[PBE] chalcopyrite CuInSe2 [I-42d]: crystal density = 5.481 g/cm3, mean nearest-neighbour distance = 2.500 angstrom, lattice parameter along the a axis = 5.872 angstrom, unit cell dimension c = 11.82 angstrom, average nearest-neighbor distance at the 4-coordinate Se site = 2.553 angstrom; vs experiment: density 5.77 g/cm³ (chalcopyrite), a = 5.77, c = 11.55 Å (experimental value quoted from Hahn et al.)
[PBE] GaYN2 [Cm]: crystal density = 5.404 g/cm3, mean nearest-neighbour distance = 2.033 angstrom, lattice parameter along the a axis = 11.87 angstrom, b-axis length = 3.473 angstrom, unit cell dimension c = 5.777 angstrom, ∠(a, c) of the conventional cell = 105.6 °